Calculated properties

We ran r2SCAN+rVV10 on KSbS2 (space group C2/c) and found that its atomic volume is 28.6 A^3/atom.

When Fe4S3 (space group P-1) is calculated with r2SCAN+rVV10, the atomic volume is 17.7 A^3/atom.

When Al$_4$Bi$_4$Sc (space group P2/m) is calculated with r2SCAN+rVV10, the atomic volume is 25.6 A^3/atom.

We ran r2SCAN on W3Ni (space group Pm-3n) and found that its atomic volume is 14.6 A^3/atom.

When Co3TeO5 (space group P3121) is calculated with r2SCAN+U+rVV10, the atomic volume is 11.6 A^3/atom.

When MnO$_6$SnV (space group P2$_1$) is calculated with r2SCAN+U+rVV10, the atomic volume is 10.7 A^3/atom.

We ran r2SCAN+rVV10 on MgSO3·5H2O (space group P1) and found that its atomic volume is 8.1 A^3/atom.

When BiGdO$_3$ (space group P6$_3$/mmc) is calculated with r2SCAN, the atomic volume is 16.7 A^3/atom.

We ran r2SCAN on BaP$_2$Ti (space group R$\bar{3}$m) and found that its atomic volume is 22.8 A^3/atom.

When MnO$_5$Sr$_3$ (space group P4/nmm) is calculated with r2SCAN+U, the atomic volume is 13.9 A^3/atom.

When Li3MoO5 (space group R-3m) is calculated with r2SCAN+rVV10, the atomic volume is 11.6 A^3/atom.

We ran r2SCAN on CuSi$_3$ (space group P$\bar{3}$m1) (non-spin-polarized) and found that its atomic volume is 17.7 A^3/atom.

We ran r2SCAN+U on molybdenum pentoxide (Mo$_2$O$_5$) (space group C2/m) and found that its atomic volume is 13.8 A^3/atom.

We ran r2SCAN+rVV10 on MoTcBr7 (space group R-3m) and found that its atomic volume is 31.5 A^3/atom.

We ran r2SCAN+U on Fe$_{11}$O$_{16}$ (space group R$\bar{3}$m) and found that its atomic volume is 11.2 A^3/atom.

We ran r2SCAN+rVV10 on Bi$_2$HfO$_6$Pd (space group P2$_1$/c) and found that its atomic volume is 14.1 A^3/atom.

We ran r2SCAN+U on CuO$_2$Zn (space group Pnnm) and found that its atomic volume is 11.4 A^3/atom.

When AsMg$_6$ (space group Cmcm) is calculated with r2SCAN, the atomic volume is 22.9 A^3/atom.

We ran r2SCAN on B$_3$CuNb$_5$ (space group P3m1) and found that its atomic volume is 14.1 A^3/atom.

We ran r2SCAN+rVV10 on ZnPdGa2Te5 (space group P21) and found that its atomic volume is 29.6 A^3/atom.

We ran r2SCAN on Ga$_3$O$_6$Sc (space group P$\bar{1}$) and found that its atomic volume is 11.1 A^3/atom.

When GeSn$_2$ (space group Cmcm) is calculated with r2SCAN, the atomic volume is 30.9 A^3/atom.

When vanadium monosulfide (VS) (space group Pnma) is calculated with PBEsol, the atomic volume is 13.0 A^3/atom. In the lab, VS (Pnma) shows a volume of 14.11 Å³/atom (diffraction).

When Ag2MgO2 (space group P21/c) is calculated with r2SCAN, the atomic volume is 13.3 A^3/atom.